Simulation summary

We ran DD-RSH-CAM on C₈H₈BrNO₂ (P2₁) and found that its calculated E_g (direct) is 5.131 eV. When VCo₂Si (Fm3̄m) is calculated with LDA (remark: doubtful), the volume is 10.7 Å³/atom. When O (P4₂/mnm) (at 8 GPa) is calculated with r2SCAN+D4, the largest local magnetic moment (spin contribution) is 0.829 μB and the median of the energy distribution of optical transitions is 15.40 eV. We ran MACE-MPA-0 (machine-learned potential) on Sn5GeSe6 (C2/m) and found that its E_f is -0.39 eV atom⁻¹. We ran PBEsol on CuInSi2O6 (R3) (+1% biaxial strain in the (0001) plane) (remark: doubtful: the gap is so narrow that the bands may be inverted) and found that its electron effective mass is 0.36 m₀. When Ca₂ZrTaO₆ (Fm3̄m) is calculated with HSEsol+SOC, the calculated E_gap is 0.00 eV. When ordered Sn₀.₅Si₀.₅C₇ (R3m) is calculated with SOGGA11, the calculated E_gap is 0.00 eV. In experiments on C18H8B2N4O4 (P-1) at ambient pressure, the volume is 11.64 Å³/atom (173 K, diffraction). When C₁₈H₈B₂N₄O₄ (P1̄) (at 1 GPa) is calculated with r2SCAN+rVV10, the volume is 10.2 Å³/atom. We ran PBEsol on WRu₄ (I4/m) and found that its volume is 13.8 Å³/atom. We ran M05 on Bi4Ta2O11 (P-1) and found that its calculated E_g (direct) is 4.943 eV. When MnCr₅ (Cmmm) is calculated with r2SCAN, the crystallographic density D_x is 7.860 g/cc, the avg. NN distance r_NN is 2.428 Å, the cell length a is 3.969 Å, the lattice parameter b is 11.93 Å, the c-axis length is 2.809 Å and the mean distance between the manganese site and the 8 closest atoms is 2.435 Å. In the lab, Zn3P2 (P42/nmc) at ambient pressure shows a band gap of 1.5 eV. We ran HSE06 on α-Zn₃P₂ (at 5 GPa) and found that its calculated E_g (direct) is 1.195 eV. We ran BLYP on TiTaFePt (F4̄3m) and found that its average DOS within approximately ±0.2 eV of the Fermi level is 1.240 states/eV per atom, its average Fermi velocity is 2.944 10⁵ m/s, its DOS spin polarization near E_F is -2.79 % and its largest local magnetic moment (spin contribution) is 1.673 μB. When TeSe₃O (P1) (+1.5% [010] uniaxial strain) is calculated with B3PW91, the calculated E_g (direct) is 2.351 eV. We ran PBEsol on MoC (P6₃/mmc) and found that its volume is 10.3 Å³/atom. When KLa₂NbO₆ (R3) is calculated with WC, the volume is 15.9 Å³/atom. Measurements on USb2 (P4/nmm) find a bulk modulus of 68.7 GPa (tetragonal anti-Cu2Sb type, 300 K, powder X-ray diffraction in diamond anvil cell). We ran PBEsol on USb₂ (P4/nmm) and found that its K_0 is 85 GPa. When C4H5IN2O (P-1) (-4.5% biaxial strain in the (010) plane, other dimensions held) is calculated with HSE06+D3, the calculated E_gap is 4.63 eV. When Al₄Se₃S₂ (C2/m) (in the In₄Se₃S₂ lattice) is calculated with PBEsol, the calculated E_gap is 0.00 eV. Measurements on FeCo2Si (Fm-3m) find a formation enthalpy of -154 kJ/mol (powder, 298 K, high-temperature direct synthesis calorimetry). When FeCo₂Si (P4/mmm) is calculated with OFR2 (remark: doubtful: it includes the strain energy of another functional's geometry), the E_f is -0.34 eV atom⁻¹. When Cu₂PbS₂Te (Imm2) is calculated with PBEsol, the volume is 22.9 Å³/atom. We ran vdW-DF-C09 on LiNbIrTl (F4̄3m) (in the LiNbIrAl lattice) and found that its electron effective mass is 0.32 m₀. When CdHgZn₄S₆ (P3m1) is calculated with MACE-MPA-0+D3(BJ) (machine-learned potential), the volume is 21.4 Å³/atom. We ran LDA+U on C10H10FeN4O10 (P-1) and found that its electron effective mass is 3.32 m₀.